DFT results

ZrTa2Fe3 [P4/mmm] (+2.4% (001) biaxial strain, out-of-plane dimension fixed) was studied in SCAN, where its density of states within about 0.2 eV of the Fermi level equals 0.595 states/eV per atom, its spin polarisation near the Fermi level equals 48.86 % and its largest spin moment on one atom equals 1.412 μB.
Within r²SCAN, TiPdGeSi [Pmn21] is found to have a volume of 15.2 Å³ per atom.
Within WC, ZrTiVN3 [P-3m1] (P-3m1 chemical order, 0% hetero-pairs) (remark: doubtful: it includes the strain energy of another functional's geometry) is found to have an energy relative to the P3m1 order of 4.783 meV/atom.
Within GGA-PBEsol, Ge10Sn3SiC2 [Cm] (+2.4% uniaxial strain parallel to [010]) is found to have a density of states within about 0.4 eV of the Fermi level of 0.201 states/eV per atom, an energy relative to the unstrained cell of 3.391 meV/atom and a uniaxial stress, positive in tension of 2.147 GPa.
Ca5Au4Al [P4/mmm] was studied in GGA-PBEsol, where its volume equals 23.2 Å³ per atom.
eta-AuSn4 [Ccce] (under uniaxial strain of +3.6% in the [100] direction, other dimensions fixed) was studied in r²SCAN, where its mean distance to the nearest neighbour equals 2.924 Å, its shortest distance from Au to its first shell of neighbours equals 2.924 Å and its longest distance from Au to its first shell of neighbours equals 2.925 Å.
Al2Co5Ni [I4/mmm] (cell parameters taken from Fe2Co5Ni) was studied in GGA-PBEsol, where its net moment equals 0.79 μB per atom.
Mn2Fe2Co3 [R3m] was studied in MEAM (force field) (remark: without LO-TO splitting), where its top optical phonon equals 376 cm⁻¹.
Within r²SCAN, Pb5S2SeTe2 [I4mm] (ε_biax = +1% in the (110) plane) is found to have a calculated smallest direct gap of 0.980 eV.
Au6Si2O7 [C2/m] (cell parameters taken from Ag6Si2O7) was studied in r2SCAN+rVV10, where its density of states within about 0.4 eV of the Fermi level equals 0.143 states/eV per atom.
In the lab, unstrained Ca3SiO (Pnma) shows a volume of 20.98 Å³/atom (diffraction). Within HSE, Ca3SiO [Imma] (-2% uniaxial strain along [100]) is found to have a volume of 20.6 Å³ per atom.
Ir2CoNiAl4 [P4mm] was studied in GGA-PBEsol (remark: without LO-TO splitting), where its top optical phonon equals 449 cm⁻¹.
Measurements on unstrained Fe3Pt (Cu3Au type, Pm-3m) find an ordered moment of 2.7 μB (for Fe, 4.2 K, atomically ordered). L12 Fe3Pt [Pm-3m] (+3% uniaxial strain along [110]) was studied in v2-sregTM, where its mean Fermi velocity equals 3.657 10⁵ m/s, its spin polarisation near the Fermi level equals -64.97 % and its largest spin moment on one atom equals 2.878 μB.
CuBeSe2 [I-42d] was studied in GGA-PBEsol, where its density of states within about 0.2 eV of the Fermi level equals 0.661 states/eV per atom.
MnAgCuAl [F-43m] was studied in PBEsol+DMFT, where its calculated band gap equals 0.00 eV.
Ta2MoWSi2C6 [Cm] (ε_biax = -1.2% in the (001) plane) was studied in vdW-DF3-opt2, where its density of states within about 0.4 eV of the Fermi level equals 0.422 states/eV per atom.
Within RPA@PBEsol, CrAl5 [P-62m] (remark: doubtful: it includes the strain energy of another functional's geometry) is found to have an energy of formation of -0.03 eV per atom.
HfMnAg [I4mm] was studied in MACE-MPA-0 (machine-learned potential) (remark: doubtful: it relaxed to a cell whose proportions differ from the given one's by over 8%), where its elastic constant C44 equals 65.07 GPa, its Poisson's ratio (Hill average) equals 0.317, its longitudinal speed of sound in a polycrystal equals 3.798 km/s, its transverse speed of sound in a polycrystal equals 1.966 km/s and its elastic Debye temperature equals 251.6 K.
IrTl2AsO8 [Cmmm] was studied in LDA (remark: doubtful: the smearing may have much effect on the result), where its spin polarisation near the Fermi level equals 6.93 % and its largest spin moment on one atom equals 0.352 μB.
ScHBrI [P3m1] was studied in r2SCAN+D3(BJ), where its volume equals 21.5 Å³ per atom.
Within MACE-MPA-0 (machine-learned potential), K2NbCl2Br4 [C2/m] is found to have an energy of formation of -1.55 eV per atom.
Mg4STe3 [P3m1] was studied in CAM-B3LYP, where its calculated band gap equals 5.36 eV.
Within HSE06+D3, C2F6Se [P21/m] (under 3 GPa pressure) (remark: doubtful: two programs disagree under rev-vdW-DF2) is found to have a lattice constant b of 7.330 Å, a lattice constant c of 5.618 Å and a change in volume of -16.47 %.
Within PET-OMat-S (machine-learned potential), LiLuO2 [I41/amd] (+1.5% biaxial strain in the (110) plane) is found to have an energy relative to the unstrained cell of 3.528 meV/atom and a mean in-plane stress, positive in tension of 3.156 GPa.
Within r²SCAN, Zr5S4 [I4/m] (+1.5% biaxial strain in the (001) plane, other dimensions held) is found to have a density of states within about 0.2 eV of the Fermi level of 0.727 states/eV per atom, an energy relative to the unstrained cell of 5.594 meV/atom and a mean in-plane stress, positive in tension of 2.869 GPa.
Within GGA-PBEsol, Cs2SnBrCl3I2 [Cm] is found to have a mean electron mass of 0.36 electron masses.
Mn2S3 [R-3c] (-1.5% (0001) biaxial strain, out-of-plane dimension fixed) was studied in GGA-PBEsol, where its calculated band gap equals 0.00 eV.
Within r²SCAN, TaSi6CGe6 [Cm] is found to have an energy of formation of 0.33 eV per atom.
HfTiRuNi [P4mm] was studied in r²SCAN, where its density equals 10.62 g/cm³, its mean distance to the nearest neighbour equals 2.664 Å, its lattice constant a equals 3.128 Å, its lattice constant c equals 6.171 Å and its mean distance from the Ni site to its 14 nearest neighbours equals 2.866 Å.
Within PET-MAD-S 1.6 (machine-learned potential), Hg2Mg3Te5 [R3m] is found to have a lowest optical phonon at the zone centre (negative if imaginary) of 14.50 cm⁻¹.
TaW2Pt [Fm-3m] was studied in BEEF-vdW, where its volume equals 16.6 Å³ per atom.
Within GGA-PBEsol, VCu2 [Immm] (remark: without LO-TO splitting) is found to have a top optical phonon of 266 cm⁻¹.